{"compound": "Al4TiGeO10", "space_group": "Amm2", "method": "LDA", "me* [m_e]": 3.99}
{"compound": "NbPt3", "space_group": "P4/mmm", "method": "HSE06", "bulk modulus B [GPa]": 253}
{"compound": "HfZrPt2S8", "space_group": "C2/m", "method": "r2SCAN", "remark": "doubtful", "orientationally averaged effective hole mass (harmonic average) [m_e]": 0.890}
{"compound": "In3AlSbAs3", "space_group": "Amm2", "method": "r2SCAN", "softest optical mode frequency at q = 0 (negative if unstable) [cm⁻¹]": 42.76}
{"compound": "Cs2NaRhCl6", "space_group": "Fm-3m", "method": "PBEsol", "bulk modulus B [GPa]": 24}
{"compound": "RbHS", "space_group": "Cmcm", "system": "(001) biaxial strain, ε = -2%", "method": "r2SCAN", "volume [Å³/atom]": 25.3}
{"compound": "Sr2Ag3In", "space_group": "Cm", "system": "on the lattice of Ba2Ag3In", "method": "SG4", "average DOS within approximately ±0.2 eV of the Fermi level [states/eV per atom]": 0.585}
{"compound": "Th2N2Se", "space_group": "P-3m1", "system": "+1% uniaxial deformation along [1-100]", "method": "PBEsol", "strain energy per atom [meV/atom]": 0.886, "uniaxial stress σ (positive in tension) [GPa]": 1.488}
{"compound": "ScLiO2", "space_group": "P63/mmc", "method": "r2SCAN", "orientationally averaged effective hole mass (harmonic average) [m_e]": 1.177}
{"compound": "inverse perovskite Ca3SnO", "lab value": "volume = 22.59 Å³/atom (diffraction)", "method": "PBEsol", "volume [Å³/atom]": 21.8}
{"compound": "4H-Au", "system": "P63/mmc starting geometry", "lab value": "Au (Fm-3m): resistivity = 2.2 μΩ cm (bulk value), electron–phonon coupling constant = 0.13 (femtosecond pump-probe reflectivity); Au (fcc, Fm-3m): resistivity = 2.2 μΩ cm (300 K)", "method": "PBEsol", "phonon-limited basal-plane resistivity at 300 K [μΩ·cm]": 2.651, "c-axis electron-phonon resistivity at 300 K [μΩ·cm]": 2.962, "electron-phonon coupling strength λ": 0.186, "electron mean free path λ (300 K) [nm]": 32.09}
{"compound": "CdGeAsSb", "space_group": "Cc", "system": "(100) biaxial strain, ε = +2%", "method": "LDA", "strain energy per atom [meV/atom]": 7.433, "average in-plane normal stress (+ tensile, − compressive) [GPa]": 2.146}
{"compound": "TiIrFeGe", "space_group": "I-4m2", "method": "PBEsol", "volume [Å³/atom]": 13.1}
{"compound": "BaSrLa2I10", "space_group": "C2", "method": "r2SCAN+D3(BJ)", "remark": "doubtful: it includes the strain energy of another functional's geometry", "formation energy [eV atom⁻¹]": -2.10}
{"compound": "Sr2AlTaO6", "space_group": "C2/m", "method": "PBEsol", "volume [Å³/atom]": 11.7}
{"compound": "Rh2Sb", "space_group": "P6_3/mmc", "lab value": "Rh2Sb (Pnma): volume = 15.89 Å³/atom (diffraction)", "method": "MACE-MPA-0 (machine-learned potential)", "volume [Å³/atom]": 18.3}
{"compound": "HfZrMoRh", "space_group": "P4mm", "method": "RPA@r2SCAN", "formation energy [eV atom⁻¹]": -0.48}
{"compound": "NaO3", "space_group": "P2_1", "method": "MACE-MPA-0 (machine-learned potential)", "formation energy [eV atom⁻¹]": -0.75}
{"compound": "BaPdZn2", "space_group": "R-3m", "system": "(0001) biaxial strain, ε = +2.4%", "method": "optB88-vdW", "average DOS within approximately ±0.2 eV of the Fermi level [states/eV per atom]": 0.560, "mean carrier speed at the Fermi energy [10⁵ m/s]": 5.249, "strain energy per atom [meV/atom]": 11.80, "average in-plane normal stress (+ tensile, − compressive) [GPa]": 2.969}
{"compound": "InSnSb", "space_group": "P3m1", "method": "SevenNet-l3i5 (machine-learned potential)", "volume [Å³/atom]": 30.9}
{"compound": "InAlPAs", "space_group": "Pmm2", "system": "ε = +1.5% along [001], all other strain components zero", "method": "r2SCAN", "softest optical mode frequency at q = 0 (negative if unstable) [cm⁻¹]": 51.17}
{"compound": "MgCdHg2S4", "space_group": "Pm", "method": "HSE06", "theoretical energy band gap [eV]": 1.72}
{"compound": "Sc2CuAl3", "space_group": "Cm", "system": "keeping the Y2CuAl3 lattice", "method": "r2SCAN", "mean NN distance [Å]": 2.707, "average distance from the Sc site to its 16 nearest neighbors [Å]": 3.315}
{"compound": "YSc3In2N6", "space_group": "P3m1", "system": "+4.5% biaxial strain in the (10-10) plane", "method": "HSE06", "theoretical lowest direct band-gap energy E_dir [eV]": 1.898, "strain energy per atom [meV/atom]": 58.55, "average in-plane normal stress (+ tensile, − compressive) [GPa]": 15.55}
{"compound": "MgTiN2", "space_group": "Pnma", "method": "r2SCAN", "unit-cell edge length a [Å]": 6.074, "cell length b [Å]": 4.258, "cell length c [Å]": 7.076, "calculated density [g/cc]": 3.637, "mean NN distance [Å]": 1.972}
{"compound": "HgAlTlSnBr4", "space_group": "Cm", "method": "PET-MAD-S 1.6 (machine-learned potential)", "volume [Å³/atom]": 32.4}
{"compound": "Sr8RuRh3", "space_group": "Pm-3m", "method": "PBEsol", "calculated density [g/cc]": 4.986, "mean NN distance [Å]": 3.100, "unit-cell edge length a [Å]": 7.179, "average distance from the Rh site to its 8 nearest neighbors [Å]": 3.113}
{"compound": "L21 Co2FeSi", "lab value": "a = 5.64 Å (298 K)", "method": "r2SCAN", "unit-cell edge length a [Å]": 5.600, "calculated density [g/cc]": 7.632, "mean NN distance [Å]": 2.425, "smallest first-neighbour distance of silicon [Å]": 2.425, "longest Si bond length in the first coordination shell [Å]": 2.425}
{"compound": "Ga4P2AsSb", "space_group": "Pmm2", "method": "PBEsol", "softest optical mode frequency at q = 0 (negative if unstable) [cm⁻¹]": 58.28, "directionally averaged lattice thermal conductivity κL at 300 K [W/m-K]": 22.24, "average lattice thermal conductivity of the isotopically pure crystal at 300 K [W/m-K]": 22.75}
{"compound": "La3CuGe3", "space_group": "Imm2", "system": "(001) biaxial strain, ε = -2%", "method": "r2SCAN", "longest Ge bond length in the first coordination shell [Å]": 2.611, "out-of-plane strain ε⊥ for the (001) orientation [%]": 1.257}
{"compound": "Sn4S5Se3", "space_group": "P3m1", "lab value": "SnS1.25Se0.75 (alloy, P-3m1): optical gap = 1.71 eV (300 K, piezoreflectance)", "method": "LDA", "theoretical energy band gap [eV]": 0.70}
{"compound": "Rh2Al2Sn", "space_group": "P-3m1", "method": "r2SCAN", "average DOS within approximately ±0.2 eV of the Fermi level [states/eV per atom]": 0.396}